{"compound": "LuLa3O", "space_group": "Pm-3m", "method": "r2SCAN+D3(BJ)-ATM", "formation energy [eV per atom]": -1.25}
{"compound": "A15 Mo3Ga", "space_group": "Pm-3n", "method": "DFT (LDA)", "remark": "doubtful: it includes the strain energy of another functional's geometry", "formation energy [eV per atom]": -0.19, "experiment": "formation enthalpy -66.4 kJ/mol (powder, high-temperature direct synthesis calorimetry)"}
{"compound": "ZnMgSi", "space_group": "P4₂/mmc, #131", "system": "1 + 1 superlattice", "method": "OFR2", "formation energy [eV per atom]": 0.00}
{"compound": "BSiGeAs", "space_group": "I2₁2₁2₁, #24", "system": "1 + 1 superlattice", "method": "DFT (LDA)", "remark": "doubtful: it includes the strain energy of another functional's geometry", "formation energy [eV per atom]": 0.01}